| formula | symmetry | case | measured | functional | remark | result |
|---|---|---|---|---|---|---|
| In0.625Ga0.375Se | R3m | random alloy | - | r²SCAN+rVV10 | - | formation enthalpy -0.65 eV atom⁻¹ |
| Cu2 Ga1 Ru1 Sc4(0001) slab | R-3m, rhombohedral | Cu-terminated, with Sc beneath and, on the other side, Sc-terminated, with Ru beneath | - | r2SCAN meta-GGA | - | average surface formation energy 1.57 J/m²; isotropic part of the mean tensile surface stress 1.3 N/m |
| Cu2HgGeTe2Se2 | C2 | La on Hg's site | - | HSE06 hybrid DFT | - | E(0/+1) - E_VBM 0.42 eV; E_CBM - E(0/+1) 0.00 eV |
| Al3 Ca3 O14 Sb1 Si2(10-10) slab | P321, trigonal | O-terminated, with Ca beneath | - | r2SCAN meta-GGA | - | surface energy σ 1.20 J/m² |
| Sr3(BO3)2 | R-3c | (01-12) surface, ending in O over Sr, from the bulk band edges | - | HSE06 hybrid DFT | - | electron affinity -0.22 eV |
| Cl1 Hg2 P3 | C2/c, monoclinic | self-trapped hole (STH) | - | r2SCAN meta-GGA | no self-trapped carrier was found | self-trapping energy 0.00 eV |
| 1:2 ordered perovskite Ba3MgTa2O9(0001) slab | - | terminated by half a plane of Mg, with Ba beneath, from the bulk band edges | - | r2SCAN meta-GGA | - | electron affinity 0.20 eV |
| Al1 N1 | - | N–Zr complex (N_i–Zr_Al) | - | HSE06 hybrid DFT | - | complex binding energy for Fermi energy at the valence band edge (energy released on pairing) -1.20 eV; complex binding energy for Fermi energy at mid-gap (energy released on pairing) 1.72 eV; complex binding energy for Fermi energy at the conduction band edge (energy released on pairing) 1.66 eV; complex binding energy for neutral defects (energy released on pairing) 3.60 eV |
| Y0.5La1.5O3 | Ia-3, cubic | random solid solution | - | r2SCAN meta-GGA | - | energy of mixing 18.5 meV per atom; alloy interaction parameter 0.246 eV per shared site; volumetric mass density 5.71 g cm⁻³; relative volume of mixing ΔV_mix/V_Vegard -0.1 % |
| Al5 V6 Zn1(0 1 1) slab | Immm, orthorhombic | terminated by half a plane of Zn, with V beneath | - | r2SCAN meta-GGA | - | isotropic part of the surface stress tensor (positive for tension) 1.5 N/m |
| monoclinic GeP | C2/m | S on P's site, site 4i at 0.04 0 0.33 | - | r²SCAN+rVV10 with HSE06 band edges | further charges may be stable | ZPL position for hole capture by a center of charge -1 0.70 eV; d_FC (hole capture, initial charge state -1) 0.32 eV; ⟨ħω⟩ (h⁺ capture, initial q = -1) 24 meV; Huang–Rhys factor S (lower bound, hole capture, q = -1) 13.5; classical barrier height E_b for nonradiative h⁺ capture at q = -1 0.11 eV; peak emission energy E_em for hole capture at charge -1 (if radiative) 0.38 eV |
| Au1 Cl1 | I4_1/amd, tetragonal | - | - | r²SCAN+rVV10 with HSE06 band edges | - | n-type Fermi-level limit below the conduction band edge 1.27 eV |
| Na2 O3 S2 | P2_1/c, monoclinic | S vacancy, 4e (0.29, 0.1, 0.48) | - | r²SCAN with HSE06 band edges | - | ZPL position for hole capture by a center of charge -1 4.32 eV; d_FC (hole capture, initial charge state -1) 2.15 eV; ⟨ħω⟩ (h⁺ capture, initial q = -1) 37 meV; Huang–Rhys factor S (lower bound, hole capture, q = -1) 57.6; classical barrier height E_b for nonradiative h⁺ capture at q = -1 0.54 eV; peak emission energy E_em for hole capture at charge -1 (if radiative) 2.16 eV |
| monoclinic ZrO2 | P2_1/c, monoclinic | vacancy–Ti complex (V_Zr–Ti_Zr) | - | HSE06 hybrid DFT | the host may rearrange around Ti_Zr–v_Zr(0); Ti_Zr–v_Zr can rearrange into a lower defect; the host may rearrange around v_Zr(0); v_Zr can rearrange into a lower defect | complex binding energy for neutral defects (energy released on pairing) 0.44 eV |
| In1 Pd1 Tb1(10-10) slab | P-62m, hexagonal | terminated by half a plane of In1 Pd1 Tb1, with In beneath | - | r2SCAN meta-GGA | - | isotropic part of the surface stress tensor (positive for tension) 0.9 N/m |
| B4 Ir3 Sc1 | P6_3/m, hexagonal | paired B-on-Ir and Ir-on-B antisites, charge: 0 | - | r2SCAN meta-GGA | - | swap energy ΔE_swap for two nearby atoms 3.05 eV |
| Hf2 N2 S1 | P-3m1, trigonal | S vacancy | - | HSE06 hybrid DFT | further charges may be stable | E(+1/+2) - E_VBM 1.28 eV; E_CBM - E(+1/+2) 0.49 eV; E(0/+1) - E_VBM 1.61 eV; E_CBM - E(0/+1) 0.16 eV |
| Al3 Cu1 P2 Se2 | P-4m2, tetragonal | Cu vacancy | - | DD-RSH-CAM | - | E(−1/0) - E_VBM 0.18 eV; E_CBM - E(−1/0) 2.22 eV |
| Ge1 Ir1 Se1 | P2_1, monoclinic | Se vacancy, Wyckoff position 2a at (0.15, 0.75, 0.62), chemical potentials most favourable to the defect | - | r²SCAN with HSE06 band edges | further charges may be stable | defect formation energy ΔH_D,q (q = 0, E_F = E_V) 2.24 eV; defect formation energy ΔH_D,q (q = -1, E_F = E_V) 3.31 eV; defect formation energy ΔH_D,q (q = -2, E_F = E_V) 4.42 eV; defect formation energy ΔH_D,q (q = -3, E_F = E_V) 6.20 eV; defect formation energy ΔH_D,q (q = -4, E_F = E_V) 7.83 eV |
| P1 S4 Sn1 Tl1(1 0 0) slab | Pna2_1, orthorhombic | S-terminated, with S and Tl beneath | - | r²SCAN+rVV10 | - | surface energy σ 0.31 J/m² |
| Cu2 O1 | - | interstitial Li diffusion, cuprite, 1+ charge state | - | r2SCAN meta-GGA | this method missed its lab check | migration energy barrier for 3D percolation 0.10 eV |
| Bi3 Cl7 Te1 | P3m1, trigonal | - | - | r²SCAN+rVV10 | - | mean atomic volume 32.5 Å³/atom |
| ordered Ga0.25Al0.75Sb(1 0 0) slab | P-43m, cubic | terminated by half a plane of Al, with 2 Sb beneath, from the bulk band edges | - | r²SCAN+rVV10 | - | electron affinity 3.84 eV |
| Co2 Mg1 Si1(1 1 0) slab | P4/mmm, tetragonal | Co2 Mg1 Si1-terminated, with Co2 Mg1 Si1 beneath | - | r2SCAN meta-GGA | - | electron work function 4.36 eV |
| Ba1 P4 Te2 | Pnma, orthorhombic | P vacancy, crystallographic site 4c, frac. coords. [0.38, 0.25, 0.12] | - | HSE06 hybrid DFT | further charges may be stable | E(−1/+1) - E_VBM 1.09 eV; E_CBM - E(−1/+1) 0.62 eV |
| RhSbP | P21/c | P vacancy, in the growth that favours it most | - | r²SCAN with HSE06 band edges | - | defect formation energy ΔH_D,q (q = 0, E_F = E_V) 2.16 eV; defect formation energy ΔH_D,q (q = -1, E_F = E_V) 2.17 eV |
| Ir2 Mg3 Pd1 Y3(0001) slab | P-62m, hexagonal | Mg3Ir2-terminated, with Y3Pd beneath | - | r2SCAN meta-GGA | - | electron work function 3.65 eV |
| O4 Sr1 Te1 | Pbcn, orthorhombic | O self-interstitial | - | r²SCAN with HSE06 band edges | further charges may be stable | number of unpaired electrons (q = +1) 1; number of unpaired electrons (q = 0) 0.00; number of unpaired electrons (q = -1) 1; number of unpaired electrons (q = -2) 0.00 |
| In1 S5 Sr2 Y1(1 0 0) slab | Cmc2_1, orthorhombic | terminated by half a plane of In1 S5 Sr2 Y1, with In1 S5 Sr2 Y1 beneath, from the bulk band edges | - | HSE06 hybrid DFT | - | IP 5.71 eV |
| wurtzite ZnS(10-10) slab | - | ZnS-terminated, with ZnS beneath | - | r2SCAN meta-GGA | - | isotropic part of the surface stress tensor (positive for tension) 0.1 N/m |
| Ca2 Cu1 O3 | Immm, orthorhombic | - | volume = 12.56 Å³/atom (diffraction) | r2SCAN meta-GGA | - | mean atomic volume 12.4 Å³/atom |
| Ba2CaAl2As4 | C2/m | La on Ca's site | - | r²SCAN+rVV10 with HSE06 band edges | - | E(0/+1) - E_VBM 0.82 eV; E_CBM - E(0/+1) 0.02 eV |